Computed values

At the PBE level, Zn2SeTe in P3m1 shows a volume of 26.6 Å^3/atom.
At the PBE level, CdZnS2 in P-4m2 shows a wavenumber of the lowest-lying optical phonon at the Brillouin zone centre (negative if imaginary) of 69.87 cm⁻¹, an average ε∞ of 6.122 and a polarization-averaged long-wavelength refractive index of 2.474.
According to PBE+U, MgCuNiF6 in P-31c has a highest spin moment of any atom of 1.840 μ_B.
At the PBEsol level, CoCu3 in Pmmm (+3% (001) biaxial strain) shows a cell length a of 2.528 Å, a unit cell dimension b of 3.707 Å, a lattice parameter c of 4.928 Å, a theoretical density of 8.973 g/cc, a ⟨dNN⟩ of 2.449 Å and a smallest first-neighbour distance of copper of 2.434 Å.
According to PBEsol, Cu2CoSnS4 in Fmm2 (ε_[001] = +2%, uniaxial) has a distance from cobalt to the furthest atom in its first coordination sphere of 2.216 Å and a strain averaged over the two transverse directions of -0.749 %.
At the PW91 level, MgZnO2 in P3m1 shows a calculated E_gap of 1.71 eV. Measurements on MgZnO2 (alloy, P63mc) find a band gap of 4.5 eV (film).
According to PW91, SrSnO2 in R3m (remark: doubtful) has a me* of 1.81 m0.
At the MACE-MPA-0 (machine-learned potential) level, Li2TaNbO6 in P4/m (at 3 GPa) shows a volume of 11.5 Å^3/atom.
According to PBE, RbBSe3 in P21/c has a me* of 0.83 m0.
At the PBEsol level, NaLi2Bi3S6 in C2/m (+3% biaxial strain in the (010) plane) shows a me* of 0.25 m0.
At the PW91 level, MgSiN2 in P-6m2 shows a volume of 13.5 Å^3/atom.
At the HSE06@PBE level, a two-dimensional crystal of ZrSSe shows an electron affinity (EA) of 4.73 eV.
At the PBE level, wurtzite InSb shows a C44 of 15.66 GPa, a polycrystalline Poisson's ratio ν (Hill average) of 0.279, a HV (empirical estimate) of 2.873 GPa, a longitudinal sound speed in the polycrystalline material of 3.397 km s⁻¹, a transverse wave speed cT in a polycrystalline solid of 1.880 km s⁻¹ and a Debye temperature from elastic constants of 188.0 K. As measured, InSb (F-43m) has a Poisson's ratio of 0.298 (isotropic average of measured elastic constants), a longitudinal speed of sound of 3.7 km/s and a transverse speed of sound of 1.91 km/s (293 K). As measured, InSb (zincblende, F-43m) has a microindentation hardness of 217 kgf/mm² (polycrystal) and a Debye temperature of 200 K (0 K).
At the PBE level, Fe3PtNi2 in C2/m (+3% (001) biaxial strain) shows an electronic density of states near the Fermi level (within about 0.2 eV) of 0.652 states/eV per atom, a spin polarization P close to the Fermi level of -49.75 %, a highest spin moment of any atom of 2.786 μ_B, an E(ε) − E(0) of 17.04 meV atom⁻¹ and an avg. in-plane stress (+ = tension) of 7.001 GPa.
According to PBE, TaP in P-6m2 ((0001) plane strained biaxially by +2.4%, remaining dimensions unchanged) has a calculated E_gap of 0.00 eV. In experiments on unstrained TaP (I41md), the band gap is 0 eV (metallic, no gap).
At the rev-vdW-DF2 level, GeSc4Te7 in P-3m1 shows a calculated Eg^dir of 1.008 eV.
According to rigid-ion Morse (force field), SnSiO4 in Cmmm (+1.8% shear deformation between [100] and [001]) (remark: without LO-TO splitting) has a top zone-centre optical mode of 940 cm⁻¹.
According to optB86b-vdW, tetragonal BaTiO3 in P4mm (-0.5% uniaxial strain along [100]) (remark: doubtful) has a mh* (harmonic average over directions) of 1.237 m0.
According to PBE, Sn3Si7 in R3m (remark: doubtful: it includes the strain energy of another functional's geometry) has a formation energy of 0.17 eV/atom.
According to PBEsol, Cu3Ga in Pmmm has a volume of 12.3 Å^3/atom.
According to SevenNet-l3i5 (machine-learned potential), Pd2Ni2GeSi in P-6 has a C44 of 54.61 GPa.
At the PET-MAD-S 1.6+D3(BJ) (machine-learned potential) level, phase III KNO3 (remark: doubtful: it relaxed to a cell whose proportions differ from the given one's by over 8%) shows a volume of 14.4 Å^3/atom. When it is measured, the volume is 15.53 Å³/atom (298 K, diffraction).
According to GW (G0W0 from PBEsol), TiPtSi in F-43m (at 16 GPa) has a calculated E_gap of 1.35 eV.
At the rev-vdW-DF2 level, W5Ta in Cmmm (remark: doubtful: it includes the strain energy of another functional's geometry) shows a formation energy of -0.04 eV/atom.
At the LAK level, Rb2TeCl3Br3 in R3m shows a calculated E_gap of 2.45 eV.
According to WC, NiCu in Pm-3m (remark: doubtful: it includes the strain energy of another functional's geometry) has a relative energy vs. the P4/mmm polymorph of 39.38 meV atom⁻¹.
At the PBE level, HfZrO4 in P-4m2 (+2% uniaxial strain along [100], other dimensions held) shows a me* of 0.86 m0.
At the r2SCAN level, BaRbFe4As4 in Cmmm (ferromagnetic order) shows a total magnetic moment per atom of 0.86 μB/atom.
At the AM05 level, HfGeO4 in P-421m shows a formation energy of -2.45 eV/atom.
According to r2SCAN, layered perovskite Sr2RuO4 (remark: doubtful: it includes the strain energy of another functional's geometry) has a formation energy of -2.34 eV/atom.
At the PBE level, paraelectric LiNbO3 in R-3c (at 5 GPa) shows a volume of 10.5 Å^3/atom. As measured, LiNbO3 (R-3c) at ambient pressure has a volume of 10.29 Å³/atom (diffraction).
According to EAM (force field), L12 Ni3Fe in Pm-3m (+1.2% (001) biaxial strain) has a volume of 11.2 Å^3/atom. In the lab, unstrained Ni3Fe (Pm-3m) shows a volume of 11.14 Å³/atom (diffraction).